Computed values

When C interstitial migration in scandium trialuminide (Pm-3m, No. 221) is calculated with RPBE + harmonic transition-state theory on rescaled r2SCAN geometries and vibrations (remark: not checked against measurements), the log10 of the diffusion coefficient in m²/s at 100 °C is -29.1, the log10 of the diffusion coefficient in m²/s at 400 °C is -18.6, the log10 of the diffusion coefficient in m²/s at 800 °C is -13.7, the apparent activation energy of the diffusion coefficient at 400 °C is 1.75 eV and the base-10 logarithm of the Arrhenius prefactor for diffusion in m²/s at 400 °C is -5.5.
When HfI4 adsorbed on a full inhibitor layer of acetic acid (bound by AcOH + NH2* → C2H3O2* + NH3; 4.3 per nm²), less one molecule per cell, on a-Si3N4 with 4.3 NH2/nm² and 4.3 NH/nm² (1.16 nm² slab cell, gas phase at 10 Pa) is calculated with transition-state theory on ωB97M-V//r2SCAN+rVV10 (remark: not checked against measurements; one patch of a glass that a learned potential made; the slab has a lower form; with estimated vibrations), the lg θ_eq for molecular adsorption at 250 °C, with no reactions considered is 0.0.
When the conversion of cyclo[C(CH3)(SiI3)CHCHCHCH]* to cyclo[C(CH3)(SiI2)CHCHCHCH]* + I* over PtSi(011) (Si-terminated, axes chosen so that b < a < c) is calculated with harmonic transition-state theory on rev-vdW-DF2 (remark: this method missed its lab check on barriers), the log10(k_1/s⁻¹), forward step, T = 200 °C is 7.7, the log10(k_1/s⁻¹), forward step, T = 300 °C is 8.7, the log10(k_1/s⁻¹), forward step, T = 400 °C is 9.4, the log10(k_rev/s⁻¹) at 300 °C, per site at unit coverages is -6.6 and the log10 of the reactive sticking coefficient at 300 °C is 0.0.
When the loss of one H atom from adsorbed SiH3Cl to the W(110) surface, leaving SiH2Cl* and H* is calculated with optB88-vdW//rev-vdW-DF2 (remark: the same calculation in rev-vdW-DF2 missed its lab check; it probably has a faster way to split), the intrinsic activation energy of the surface step, from the adsorbed reactant is 0.02 eV and the transition-state energy relative to the gas-phase reactant is -2.49 eV.
When Si(nPr)Cl3 adsorbed on amorphous SiO2 with 4.1 Si-CH3 per nm² (not dissociated, surface concentration 0.69E14 cm-2) is calculated with rev-vdW-DF2//r2SCAN+rVV10 (remark: not checked against measurements; one small patch, and a learned potential made the glass), the E_ad (negative values indicate attraction to the surface) is -0.52 eV.
When a 4-layer stack of BN in Ab Ca Ab Bc stacking (anion positions in capital letters, lowest atomic plane first) is calculated with rev-vdW-DF2 with spin-orbit coupling (remark: not checked against measurements), the electrostatic potential offset of layer 2 relative to layer 1 (averaged over each layer's atoms, layers labelled from the bottom) is -103.1 mV, the electrostatic potential offset of layer 3 relative to layer 2 (averaged over each layer's atoms, layers labelled from the bottom) is 136.3 mV and the electrostatic potential offset of layer 4 relative to layer 3 (averaged over each layer's atoms, layers labelled from the bottom) is 108.1 mV.
When the band of the bend of OH bonded to two Hf (the highest in wavenumber of 5 such; one mode per cell) at the reacting site after the step O-H* + HfBr4 → O-HfBr3* + HBr on hydroxylated monoclinic HfO2(-111), with 2.3 terminal OH and 2.3 bridging OH per nm² (1.3 nm² cell) is calculated with r2SCAN+rVV10 (remark: such values missed their lab check in r2SCAN+rVV10; the product may have lower forms), the ν̃_harm is 1088 cm^-1 and the vibrational wavenumber in the harmonic approximation with hydrogen exchanged for deuterium is 789 cm^-1.
Measurements on La2PdO4 (I4/mmm) find a = 4.055, c = 12.62 Å (diffraction). When T′-La2PdO4 (I4/mmm) is calculated with r2SCAN, the length of lattice vector a is 4.065 angstrom and the cell length c is 12.583 angstrom.
When the reaction Ir(acac)3(g) + 9/2 CH3OH(g) → Ir(s) + 6 CH3CHO(g) + 3/2 C2H4(g) + 9/2 HCHO(g) (acac: acetylacetonate) is calculated with optB88-vdW//rev-vdW-DF2 (remark: this method missed its lab check, putting depositions too far uphill), the reaction energy without zero-point or thermal corrections is 6.73 eV, the reaction Gibbs energy at 200 °C with all gaseous species at partial pressures of 1 bar is 0.36 eV, the reaction Gibbs energy at 300 °C with all gaseous species at partial pressures of 1 bar is -0.76 eV and the reaction Gibbs energy at 400 °C with all gaseous species at partial pressures of 1 bar is -1.87 eV.
When a Si dangling bond (backed by three Si, a centre of the Pb family) near the interface of SiO2 on Si(001) (model 3) (0.9 Å into the Si from interface 1, total charge 0, reaction: Si• + H2 → Si-H + H) is calculated with r2SCAN + harmonic transition-state theory (remark: one path at one site in one model; the released atom ends up bonded, not free; only H's modes are counted; no tunnelling; the same calculation in HSE06 missed its lab check), the forward H/D kinetic isotope effect at 125 °C is 4.9, the forward H/D kinetic isotope effect at 400 °C is 2.9, the ratio of reverse rate constants for H and D, k_r(H)/k_r(D), at 125 °C is 3.3 and the ratio of reverse rate constants for H and D, k_r(H)/k_r(D), at 400 °C is 2.0.
When the reaction SiCl4(g) → SiCl3* + Cl* (dissociative adsorption) at the two atoms of one dimer (bare Si and bare Si) on otherwise chlorine-covered, 2×1-reconstructed (001) surface of silicon (lateral cell size 2.36 nm²) is calculated with HSE06-D3(BJ)//r2SCAN+rVV10 (remark: its k-points omit Γ, so the gap may be too wide), the calculated initial band gap E_g of the thin slab with its surface states is 1.56 eV, the highest occupied orbital energy E_HOMO of the unreacted slab (vacuum level at zero) is -6.31 eV, the vacuum-aligned lowest empty level of the slab before the surface reaction is -4.75 eV, the calculated HOMO–LUMO gap of the thin slab at the TS (including surface states) is 2.04 eV and the calculated final-state thin-slab band gap (products adsorbed, surface states included) is 2.28 eV.
When the Σ25 (534)[11-2] symmetric tilt grain boundary in CsCl-type IrAl is calculated with RPBE (remark: not checked against measurements), the grain boundary formation energy is 1.370 J m⁻².
When a single Pt adatom on Pt(110)-(1×2), with missing rows is calculated with r2SCAN+rVV10 (remark: the program warned about an electronic state; the slab's magnetism may be an artefact), the minimum adatom–Pt distance in the ground-state adsorption geometry is 2.61 angstrom, the h_ad at the global-minimum site (zero at the clean surface's outermost atom) is 0.06 angstrom, the Bader charge at the lowest-energy site is 0.01 e and the size of the adatom's Hirshfeld spin moment at its lowest-energy binding site is 0.08 Bohr magnetons.
When polar orthorhombic (Pca21) HfO2 with Al on 6.25% of the cation sites, compensating vacancies on 1.56% of the O sites and uncompensated vacancies on 3.12% of the O sites (stress-free, one quasi-random Hf30Al2O61 cell, single domain, axis 1 the long one and 3 along the polarization as counted from fluorite) is calculated with r2SCAN+rVV10 (remark: not checked against measurements), the elastic stiffness constant C11 is 377 GPa, the elastic stiffness constant C22 is 393 GPa, the elastic stiffness constant C33 is 393 GPa, the elastic stiffness constant C23 is 136 GPa, the elastic stiffness constant C13 is 119 GPa and the elastic stiffness constant C12 is 150 GPa.
We ran scalar-relativistic r2SCAN on a free pair of neutral phosphorus and gallium atoms (different orbitals for different spins, lowest state found) and found that its total spin squared ⟨S²⟩ at an interatomic distance of 0.2 Å is 2.00, its total spin squared ⟨S²⟩ at an interatomic distance of 0.25 Å is 2.01, its total spin squared ⟨S²⟩ at an interatomic distance of 0.3 Å is 2.01, its total spin squared ⟨S²⟩ at an interatomic distance of 0.35 Å is 2.01, its total spin squared ⟨S²⟩ at an interatomic distance of 0.4 Å is 2.01 and its total spin squared ⟨S²⟩ at an interatomic distance of 0.45 Å is 0.00.
We ran RPBE//rev-vdW-DF2 on COOH(ads) → CO2(ads) + H(ads) on Mo(110) at an O precoverage of 10.7 nm⁻² (lateral cell area: 1.12 nm²) (remark: the layer has a lower arrangement that the search missed; the barrier may be far too high, as the path may not begin at the reactant's lowest pose; the layer rearranges into a higher form than its reference, and a lower one may exist) and found that its intrinsic activation energy of the surface step, from the adsorbed reactant is 1.92 eV and its ΔΔE_TS (covered − clean, each vs. gas phase) is 1.26 eV.
When the [010](302) symmetrical tilt boundary in rutile-type SnO2 is calculated with r2SCAN (remark: not checked against measurements), the work of separation of the perfect crystal along the grain boundary planes is 4.29 J m⁻².
We ran r2SCAN+rVV10 on gold adatom on free-standing single-layer 1T-SnSe2 (remark: such values missed their lab check) and found that its (+/0) level relative to the valence band maximum is 0.71 eV, its (+/0) level's depth below the conduction band minimum is 0.39 eV and its CTL (+1/0) w.r.t. vacuum is -5.62 eV.
We ran r2SCAN on r2SCAN+rVV10 geometries on a surface Ru atom (bonded to H and 9 Ru, and to Si of the adsorbate; 1.2 Å below the adsorbate-free surface's top heavy atom) beside reacted SiH3(NMe2) (split into C2H7NSi (on Ru) and 2 × H (on Ru)) on (2×2)-O/Ru(0001) (0.25 ML, hcp hollow) (adsorbed at a surface density of 0.99 × 10¹⁴ per cm²) (remark: other products may be lower) and found that its Ru Bader charge (ground state) is -0.13 e and its Bader charge of Ru with the core hole (hole charge included) is -0.41 e.
We ran PBEsol on a free-standing 0.4 nm thick (0001) film of Co (P63/mmc) (2 atomic layers) (remark: this method missed its lab check on elements' work functions) and found that its work function is 5.15 eV.
We ran r2SCAN on hydrogen interstitial near the heterointerface of an amorphous Hf0.5Zr0.5O2 film on amorphous SiO2 (0.1 Å inside a-Hf0.5Zr0.5O2 from interface 1, coordinated by 1 O (q = +1) or 1 Hf (q = -1)) (remark: one site in one model; includes a wider rearrangement of the stack; not converged with the cell's size; its depth differs with its charge; the same calculation in HSE06 missed its lab check) and found that its effective U for charge state 0 is -3.45 eV.
When the transition-state structure for B diffusing into CoSi(100) (Co/Si termination) (between the most favorable on-surface site and the most favorable site in the first 2.15 Å below the surface, 1.3 B atoms/nm²) is calculated with rev-vdW-DF2, the B height above the topmost atoms of the clean surface is -0.15 angstrom, the nearest-neighbor B–Co distance is 1.82 angstrom, the nearest-neighbor B–Si distance is 2.03 angstrom and the net Bader charge of B is -0.75 e.
We ran PBEsol on HSE06 geometries on a vacancy of Mg next to a vacancy of Mg in MgO (Fm-3m) (charge -2, spin 1, about D2h symmetry) and found that its total net spin on magnesium atoms is -0.01 electrons and its total net spin on oxygen atoms is 2.01 electrons.
When the reaction NH2(surface) + 1/2 Cl2(g) → Cl(surface) + 1/2 N2(g) + H2(g) on AlN(0001), with NH2 on three in four of the top Al atoms and NH3 on the rest, after replacing 6.0 NH2 per nm² by Cl (1.00 nm² cell) is calculated with rev-vdW-DF2//r2SCAN+rVV10 (remark: not checked against measurements; a rebuilt layer, which a real surface needn't reach; the polar slab has an unscreened field), the coverage-averaged reaction energy, 0 → this coverage is -0.86 eV.
We ran r2SCAN on an O atom (of a hydroxyl; neighbours Zn at 2.02 Å (which has 3 O), Zn at 2.14 Å (5 O), In at 2.37 Å (6 O); H at 0.966 Å; 0.97 Å from the defect) at interstitial H (charge -1; as a hydroxyl; nearest metals Zn at 2.5 Å, Ga at 2.7 Å, Zn at 2.7 Å, In at 2.8 Å and Zn at 2.8 Å) in amorphous InGaZnO4 (remark: such values missed their lab check; a learned potential made the glass; metals trap two of the electrons, and in HSE06 such forms are almost never as stable as charge +1; includes a lasting rearrangement of the glass) and found that its nuclear quadrupole coupling constant C_Q of ¹⁷O is -6.90 MHz and its η_Q is 0.27.
We ran r2SCAN on a Ga atom (with a share of the trapped electrons; neighbours O at 1.87, 1.91 and 1.93 Å; nearest metal In at 2.68 Å; 1.56 Å from the defect) at an O vacancy holding one H (charge -1; as H on metal; the missing O was bonded to 3 In and 1 Ga; nearest metals Ga at 1.6 Å, In at 1.7 Å, In at 2.3 Å, In at 2.5 Å and Ga at 3.7 Å) in In-Ga-Zn oxide (amorphous, 3:2:1 metal atomic ratio) (remark: not checked against measurements; a learned potential made the glass; it may ionize in a larger cell; metals trap two of the electrons, and in HSE06 such forms are almost never as stable as charge +1; without the cell's charged background, about 0.2 eV higher per unit of positive charge; with the core hole its sign may differ) and found that its initial-state contribution to the Ga 1s binding energy shift from the average over Ga atoms in the defect-free film is -0.33 eV and its ΔE_B(Ga 1s, initial state) with respect to the same site in the defect-free cell is -0.30 eV.
We ran ωB97X-D3(BJ) on the gas-phase reaction Si(CH3)2(N(CH3)2)2 + cyclo[OSiH2OSiH2OSiH2] → Si(CH3)2(N(CH3)2)(OSiH2OSiH2OSiH2N(CH3)2) (second reactant: a molecular model of a siloxane ring of three Si; surface modeled: silica) and found that its reacting Si-N bond length in reactant 1 is 1.73 angstrom, its Mayer bond order (MBO) of the reactive Si–N bond in the first reactant is 1.09, its Hirshfeld stockholder charge of the first reactant's silicon atom is 0.43 e, its length of the silicon–oxygen bond that reacts in the second reactant is 1.64 angstrom, its Mayer bond order of the reacting Si-O bond in the second reactant is 1.11 and its net atomic charge of the reacting Si in reactant 2 by Hirshfeld partitioning is 0.51 e.
When acetic acid adsorbed on native-oxide model for ruthenium consisting of a disordered RuO2 layer on Ru(0001) with 3.8 OH per square nanometre (1.57 nm² slab cell, gas phase at 10 Pa) is calculated with transition-state theory on rev-vdW-DF2//r2SCAN+rVV10 (remark: not checked against measurements; its electronic state is in doubt; one patch of a glass that a learned potential made), the lg θ_eq for molecular adsorption at 250 °C, with no reactions considered is -2.2.
When one Ca atom on a perfect, vacancy-free 1H-WSe2 ML sheet (freestanding) (where the atom settles on the sheet) is calculated with r2SCAN+rVV10 (remark: this method missed its lab check), the absolute out-of-plane displacement from the sheet mid-plane is 3.78 angstrom.
When the gas-phase reaction AsI3 + NH3 → AsI2(NH2) + HI is calculated with transition-state theory on r2SCAN-D4//PBE0-D3(BJ) (remark: not checked against measurements; the saddle lies below the separated products; the barrier from the reactants' complex may be much higher), the log10 of the pseudo-first-order rate coefficient (s⁻¹) at 200 °C under 100 Pa of the co-reactant is -2.4, the log10 of the pseudo-first-order rate coefficient (s⁻¹) at 300 °C under 100 Pa of the co-reactant is -1.4 and the log10 of the pseudo-first-order rate coefficient (s⁻¹) at 400 °C under 100 Pa of the co-reactant is -0.7.
We ran HSE06 on Ta_Ga in gallium nitride (charge state +2) (remark: from a small supercell, whose images affect the defect strongly) and found that its on-site spring constant k_min of tantalum in the most compliant direction is 36.9 eV/Å², its intermediate principal on-site spring constant k_mid of tantalum is 41.6 eV/Å² and its on-site spring constant k_max of tantalum in the direction of greatest stiffness is 41.6 eV/Å².
We ran r2SCAN+rVV10 on polar Pca2₁ HfO2 containing Al on 6.25% of cation sites together with compensating O-site vacancies on 1.56% of O sites ((001) layer under equibiaxial strain of 0%, one Hf30Al2O63 special quasi-random cell, domain-wall-free switching through Pbcm with oxygen displaced across the cation layers) and found that its mean anion–cation relative displacement is 0.744 angstrom and its path-averaged effective charge of an anion is -2.03 e.